First-principles data

| Formula | Symmetry | Case | Functional | Remark | Result | experiment |
|---|---|---|---|---|---|---|
| La₂InGaO₆ | R3̄ | - | PBE0 | - | theoretical minimum vertical band gap 5.789 eV | - |
| TlLaTe₂ | R3m | - | PBE0 | - | theoretical minimum vertical band gap 3.088 eV | - |
| ZnIn2Se4 | R3m | - | vdW-DF-cx | - | Voigt–Reuss–Hill shear modulus 12.56 GPa; Hill Young's modulus EH 34.71 GPa; elastic modulus C11 75.06 GPa; elastic modulus C12 40.86 GPa; elastic modulus C13 32.60 GPa; elastic modulus C33 79.99 GPa | - |
| CsLi₂F₃ | I4/mmm | - | PBEsol | without LO-TO splitting | highest-frequency Γ mode without LO–TO splitting 427 1/cm | - |
| HfAuGa | F4̄3m | - | r2SCAN | - | elastic modulus C44 78.65 GPa; VRH Poisson's ratio 0.313; polycrystalline P-wave velocity 4.199 km/s; polycrystalline shear wave velocity 2.189 km/s; Debye temperature (elastic) 268.7 K | - |
| CaZnSi₂N₄ | I4̄ | - | PBEsol | - | elastic modulus C33 150.8 GPa; elastic modulus C44 125.7 GPa; VRH Poisson's ratio 0.300; polycrystalline P-wave velocity 8.019 km/s; polycrystalline shear wave velocity 4.285 km/s; Debye temperature (elastic) 637.5 K | - |
| LaLuZrGa₂ | I4̄m2 | pressure: 8 GPa | HSE06 | - | electronic density of states near the Fermi level (within about 0.2 eV) 0.788 states/eV per atom | - |
| LiTaIrAl | F4̄3m | - | PBEsol | - | volume 14.2 Å3/atom | - |
| AuInSb | P3m1 | - | PBEsol | - | electronic density of states near the Fermi level (within about 0.2 eV) 0.474 states/eV per atom; mean Fermi velocity ⟨vF⟩ 10.64 10⁵ m/s; free-carrier plasma energy averaged over all directions 8.145 eV; in-plane Drude plasma frequency 8.131 eV; bare c-axis plasma frequency ωp,c 8.172 eV; direction-averaged resistivity scaling figure of merit (ρ0λ) 8.639 10⁻¹⁶ Ω m² | - |
| β-BeO | - | - | G0W0+BSE | - | optical extinction coefficient at a wavelength of 193 nm 0.000 | - |
| La₂NiSb | Amm2 | - | HSE06 | - | volume 27.7 Å3/atom | - |
| Zr4W | I4/m | - | PBEsol | - | wavenumber of the lowest-lying optical phonon at the Brillouin zone centre (negative if imaginary) 93.46 1/cm | - |
| Ir4N | Pm-3m | - | vdW-DF-cx | - | electronic density of states near the Fermi level (within about 0.2 eV) 1.458 states/eV per atom; Voigt–Reuss–Hill shear modulus 76.46 GPa; Hill Young's modulus EH 212.8 GPa; elastic modulus C11 511.2 GPa; elastic modulus C12 235.3 GPa; elastic modulus C44 50.38 GPa | - |
| Hf3InN4 | Pm-3m | - | r2SCAN | - | electronic density of states near the Fermi level (within about 0.4 eV) 0.257 states/eV per atom; Voigt–Reuss–Hill shear modulus 125.6 GPa; Hill Young's modulus EH 321.1 GPa; Γ-point frequency of the computational cell's topmost phonon branch 483.5 1/cm; alloy formation enthalpy from the Fm3̄m parent compounds HfN and InN 137.6 meV atom⁻¹; VRH Poisson's ratio 0.279 | - |
| RbLiBr₂ | Immm | pressure: 6 GPa | MACE-MPA-0 (machine-learned potential) | - | volume 26.0 Å3/atom | RbLiBr2 (Cmcm) at ambient pressure: volume = 31.56 Å³/atom (diffraction) |
| MnRhPtAl | F-43m | on the lattice of MnCoPtAl | LDA | - | theoretical band gap 0.00 eV | - |